DFT results

cubic BaFeO3 (space group Pm-3m) by DFT-r2SCAN => mean atomic volume 12.2 Å³/atom [measured: BaFeO3 (R3m): volume 13.08 Å³/atom (293 K, diffraction)]
Eu₂CoH₆Cl (space group R3̄m, No. 166) by r2SCAN+U, with Eu²⁺ and U = 5 eV => r2SCAN+U bandgap with 4f electrons treated as valence 1.87 eV